With r²SCAN, we obtain for CaMoO3 [R-3c] a largest atomic moment of 0.85 μB, a magnetisation of 0.00 T, a size of the spin polarisation at Fermi level of 0.0 % and a lead of parallel spins over the best other order of -159 meV per magnetic atom.
Calculations on Ba2Mn3FeAs4 [Pmma] with r²SCAN yield a largest atomic moment of 3.90 μB, a magnetisation of 0.00 T and a lead of parallel spins over the best other order of -324 meV per magnetic atom.
Calculations on O6 Ta1 Ti1 W1 [P1] with r²SCAN+U yield a largest atomic moment of 1.22 μB, a magnetisation of 0.00 T and a lead of parallel spins over the best other order of -190 meV per magnetic atom.
Calculations on Ba2 Ir1 O6 Sr1 [Fm3̄m] with r²SCAN yield a largest atomic moment of 1.17 μB and a magnetisation of 0.00 T.
With r²SCAN+U+rVV10, we obtain for Cs1 H2 O3 V1 [Cmcm] a largest atomic moment of 1.44 μB, a magnetisation of 0.00 T and a lead of parallel spins over the best other order of -40 meV per magnetic atom.
With r²SCAN, we obtain for GdAlSi [P-6m2] a largest atomic moment of 7.12 μB, a magnetisation of 0.00 T, a size of the spin polarisation at Fermi level of 0.0 % and a lead of parallel spins over the best other order of -22 meV per magnetic atom.
Calculations on As1 Cr1 Se1 [P2₁3] with GGA-PBE yield a largest atomic moment of 2.80 μB, a magnetisation of 0.61 T and a lead of parallel spins over the best other order of 72 meV per magnetic atom.
Calculations on Gd1 K1 Pt3 Sn1 [R3m] with r²SCAN yield a largest atomic moment of 7.11 μB, a magnetisation of 0.69 T, a size of the spin polarisation at Fermi level of 9 % and a lead of parallel spins over the best other order of 4 meV per magnetic atom.
With r²SCAN, we obtain for La2Fe5Ge2 [R-3m] a largest atomic moment of 2.79 μB, a magnetisation of 0.31 T, a size of the spin polarisation at Fermi level of 16 % and a lead of parallel spins over the best other order of -32 meV per magnetic atom.
With r²SCAN, we obtain for Al8 Fe4 Mg1 [I4/mmm] a largest atomic moment of 2.00 μB, a magnetisation of 0.47 T, a size of the spin polarisation at Fermi level of 29 % and a lead of parallel spins over the best other order of 7 meV per magnetic atom.
With r²SCAN, we obtain for Cu2 O5 S1 [Fddd] a largest atomic moment of 0.64 μB, a magnetisation of 0.00 T and a lead of parallel spins over the best other order of -17.9 meV per magnetic atom. In the lab, Cu2 O5 S1 (monoclinic dolerophanite, C2/m) shows an ordered moment of 0.86 μB (for Cu, 1.5 K, neutron powder diffraction). In the lab, CuS0.5O2.5 (alloy, C2/m) shows a saturation moment per atom of 0.0575 μB (along b, 1.5 K, neutron diffraction).
Calculations on Au1 In1 Mn1 [F4̄3m] with r²SCAN (remark: the magnetic order is undecided) yield a largest atomic moment of 4.27 μB, a magnetisation of 0.76 T, a size of the spin polarisation at Fermi level of 36 % and a lead of parallel spins over the best other order of 1.9 meV per magnetic atom.
With r²SCAN, we obtain for Co2 Cs1 Te2 [Cmmm] a largest atomic moment of 2.06 μB, a magnetisation of 0.00 T and a lead of parallel spins over the best other order of -49 meV per magnetic atom.
With r²SCAN+rVV10, we obtain for Eu1 Na1 S2 [R3̄m] (remark: the magnetic order is undecided) a largest atomic moment of 6.30 μB, a magnetisation of 0.75 T, a size of the spin polarisation at Fermi level of 100 % and a lead of parallel spins over the best other order of 3 meV per magnetic atom.
Calculations on C1 Co1 Th1 [P4₂/mmc] with r²SCAN yield a largest atomic moment of 0.83 μB, a magnetisation of 0.00 T, a size of the spin polarisation at Fermi level of 0.0 % and a lead of parallel spins over the best other order of -13.2 meV per magnetic atom.
With r²SCAN+U, we obtain for Co1 Li1 Nb1 O6 V1 [P1] a largest atomic moment of 2.56 μB, a magnetisation of 0.23 T and a lead of parallel spins over the best other order of -8 meV per magnetic atom.
Calculations on Cl2 H1 K1 Mn1 [P4/mmm] with r²SCAN+U+rVV10 yield a largest atomic moment of 3.85 μB, a magnetisation of 0.00 T and a lead of parallel spins over the best other order of -50 meV per magnetic atom.
Calculations on Cu1 Fe1 Mn1 S3 [Cm] with r²SCAN yield a largest atomic moment of 3.90 μB, a magnetisation of 0.00 T and a lead of parallel spins over the best other order of -301 meV per magnetic atom.
Calculations on mu-W₆Co₇ with GGA-PBE yield a largest atomic moment of 1.08 μB, a magnetisation of 0.13 T, a size of the spin polarisation at Fermi level of 8 % and a lead of parallel spins over the best other order of 0.0 meV per magnetic atom.
With GGA-PBE, we obtain for Ir1 La2 Na1 O6 [P2₁/c] a largest atomic moment of 0.81 μB, a magnetisation of 0.17 T, a size of the spin polarisation at Fermi level of 100 % and a lead of parallel spins over the best other order of 4 meV per magnetic atom.
Calculations on Li1 Mn3 O4 [I4̄2m] with r²SCAN+U yield a largest atomic moment of 4.05 μB and a magnetisation of 0.00 T.
Calculations on Be3 Mn4 [P6/mmm] with r²SCAN yield a largest atomic moment of 3.14 μB, a magnetisation of 0.00 T and a size of the spin polarisation at Fermi level of 0.0 %.
Calculations on B2 Co1 Mn4 P1 [I4/mcm] with r²SCAN yield a largest atomic moment of 2.70 μB, a magnetisation of 1.76 T, a size of the spin polarisation at Fermi level of 32 % and a lead of parallel spins over the best other order of 58 meV per magnetic atom.
With r²SCAN, we obtain for Fe1 Ni1 P1 [P4/nmm] a largest atomic moment of 2.47 μB, a magnetisation of 0.00 T, a size of the spin polarisation at Fermi level of 0.0 % and a lead of parallel spins over the best other order of -146 meV per magnetic atom.
Calculations on monoclinic NiWO₄ with r²SCAN yield a largest atomic moment of 1.63 μB, a magnetisation of 0.00 T and a lead of parallel spins over the best other order of -16 meV per magnetic atom. Experiment gives it an ordered moment of 2.25 μB (for Ni, by neutron diffraction, on a single crystal).
Calculations on Bi1 Na1 Ni2 O6 [P312] with r²SCAN+U yield a largest atomic moment of 1.68 μB, a magnetisation of 0.00 T and a lead of parallel spins over the best other order of -1 meV per magnetic atom.
With r²SCAN, we obtain for Na4HgPdF8 [Cmmm] a largest atomic moment of 1.36 μB, a magnetisation of 0.00 T and a lead of parallel spins over the best other order of -17 meV per magnetic atom.
Calculations on Al7 Cr6 Cu7 Se20 [C2] with r²SCAN+rVV10 yield a largest atomic moment of 3.57 μB, a magnetisation of 0.32 T, a size of the spin polarisation at Fermi level of 100 % and a lead of parallel spins over the best other order of 22 meV per magnetic atom.
With r²SCAN+U, we obtain for F1 Fe1 O1 [P4/mbm] a largest atomic moment of 3.83 μB, a magnetisation of 0.00 T and a lead of parallel spins over the best other order of -264.9 meV per magnetic atom. As measured, F1 Fe1 O1 (tetragonal, P42/mnm) has an ordered moment of 4.8 μB (for Fe, neutron diffraction).
Calculations on Co1 Si1 W1 [F4̄3m] with r²SCAN+rVV10 yield a largest atomic moment of 0.51 μB, a magnetisation of 0.24 T, a size of the spin polarisation at Fermi level of 85 % and a lead of parallel spins over the best other order of 23 meV per magnetic atom.
With r²SCAN, we obtain for W2Pt6In2P [P4/mmm] a largest atomic moment of 0.72 μB, a magnetisation of 0.00 T, a size of the spin polarisation at Fermi level of 0.0 % and a lead of parallel spins over the best other order of -3 meV per magnetic atom.
With r²SCAN, we obtain for Co4 P3 Si1 [Pm] a largest atomic moment of 0.12 μB, a magnetisation of 0.05 T, a size of the spin polarisation at Fermi level of 37 % and a lead of parallel spins over the best other order of 2 meV per magnetic atom.